Simulation summary

Compound	Symmetry	Case	Functional	Remark	Result	measured
ordered Si0.5Sn0.5	F-43m	-	GFN1-xTB (tight binding)	-	cell volume per atom 27.4 Å³/atom	-
ZrSi3O8	P2/m	-	DFT-PBE	-	lowest q = 0 optical phonon frequency ν_opt (minus sign if imaginary) 139.1 cm-1	-
B2Rh6Sn5	P-62m	-	SevenNet-l3i5 (machine-learned potential)	-	cell volume per atom 16.7 Å³/atom	volume 15.92 Å³/atom (diffraction)
PbSe2Ta	P-6m2	-	DFT-r2SCAN	-	density of states within about 0.2 eV of the Fermi energy 0.409 states/eV per atom; mean carrier speed at the Fermi energy 5.338 10⁵ m/s	-
FeNi	Fmmm	uniaxially strained by +2% along [100]	DFT-PBE	-	magnetic moment per atom 1.61 μB per atom	unstrained Fe0.5Ni0.5 (alloy, Fm-3m): saturation moment per atom 1.56 μB (single crystal, 300 K, disordered, volume magnetization)
Cs4MgAs2Cl12	R-3m	-	MACE-MPA-0 (machine-learned potential)	-	cell volume per atom 31.9 Å³/atom	-
Heusler Co2FeGe	-	-	DFT-PBEsol	-	cell volume per atom 11.3 Å³/atom	-
chalcopyrite CuGaS2	I-42d	started as Cc	HSEsol	-	calculated VBM–CBM gap 1.89 eV	band gap 2.43 eV
ordered Zr0.5Ti0.5O2	P2/c	(010) plane strained biaxially by +1%	BLYP	-	m_e* 0.70 mₑ	-
CoSi2V	P4/mmm	-	DFT-PBE	-	cell volume per atom 11.8 Å³/atom	-
N2OSi2	Cmc21	(001) plane strained biaxially by +1.2%	HSE06@PBE	-	calculated VBM–CBM gap 6.34 eV	-
MnO3Rb2	Cmce	-	PBE+U	-	magnetic moment per atom 0.50 μB per atom	-
C15 TaV2	Fd-3m	-	PW91	-	cell volume per atom 15.2 Å³/atom	volume 15.29 Å³/atom (diffraction)
face-centered cubic Au	-	P = 8 GPa	DFT-r2SCAN	-	density of states within about 0.2 eV of the Fermi energy 0.263 states/eV per atom; mean carrier speed at the Fermi energy 14.46 10⁵ m/s	-
Al2BInN4	P3m1	-	DFT-PBE	-	m_e* 0.30 mₑ	-
CoFeMn2	P4/mmm	uniaxially strained by +2% along [001]	DFT-PBEsol	-	mean lateral strain ε_lat -0.772 %	-
tetragonal RuTa	-	(001) plane strained biaxially by -2%	DFT-r2SCAN	-	density of states within about 0.2 eV of the Fermi energy 0.981 states/eV per atom; mean carrier speed at the Fermi energy 5.195 10⁵ m/s	-
ordered Na0.5Li0.5Se	P-6m2	-	HSE06@PBE	-	calculated VBM–CBM gap 1.17 eV	-
FeMgO2	P4/mmm	-	DFT-PBE	-	density of states within about 0.2 eV of the Fermi energy 0.445 states/eV per atom; mean carrier speed at the Fermi energy 3.856 10⁵ m/s; near-E_F spin polarization -59.76 %; maximum atom-resolved spin moment 2.698 μ_B	-
cubic SZn	-	uniaxially strained by +0.5% along [110]	r2SCAN+D3(BJ)	-	cell volume per atom 19.2 Å³/atom	unstrained SZn (F-43m): volume 19.84 Å³/atom (diffraction)
C2NbTi	R-3m	-	DFT-PBE	-	formation energy per atom -0.79 eV/atom	-
ordered CdS0.5Se0.5	P4/nmm	-	DFT (LDA)	doubtful	density of states within about 0.2 eV of the Fermi energy 0.145 states/eV per atom	-
GeHf2O8Zr	P2/m	(001) plane strained biaxially by -1%	DFT-r2SCAN	-	longest Zr–neighbour distance in the first coordination sphere 2.117 Å; lattice strain Δd/d_0 of the (001) planes 1.195 %	-
Bi2TiFeO6	Amm2	-4.5% biaxial strain in the (001) plane, other dimensions held	DFT-PBE	-	magnetic moment per atom 0.40 μB per atom	-
Sb4Se3Te3	P-1	-	PBE+D3(BJ)	doubtful: it relaxed to a cell whose proportions differ from the given one's by over 8%	formation energy per atom -0.18 eV/atom	-
GaN6Sc2Y3	Cm	-	DFT-PBEsol	-	direction-averaged hole mass m_h (harmonic mean) 0.535 mₑ	-
ZrSi3C2Ge2	Cmm2	-	PET-OMAD-S (machine-learned potential)	-	lowest q = 0 optical phonon frequency ν_opt (minus sign if imaginary) -53.16 cm-1	-
Si2TiV	Pmm2	-	DFT (LDA)	-	formation energy per atom -0.48 eV/atom	-
LiGaS2	Pna21	-	PET-OMAD-S+D3(BJ) (machine-learned potential)	-	cell volume per atom 19.0 Å³/atom	volume 20.01 Å³/atom (diffraction)
Ni3Ru3TiW	Pmm2	-	PET-OMat-S (machine-learned potential)	-	lowest q = 0 optical phonon frequency ν_opt (minus sign if imaginary) 114.5 cm-1	-
BaO6Sb2	P-31m	+2.4% equibiaxial strain in (0001), other strain components zero	DFT-PBE	-	lowest q = 0 optical phonon frequency ν_opt (minus sign if imaginary) 75.20 cm-1	-
Cd8PdV3	P4/mmm	-	optB88-vdW	not the ground state	magnetic moment per atom 0.74 μB per atom	-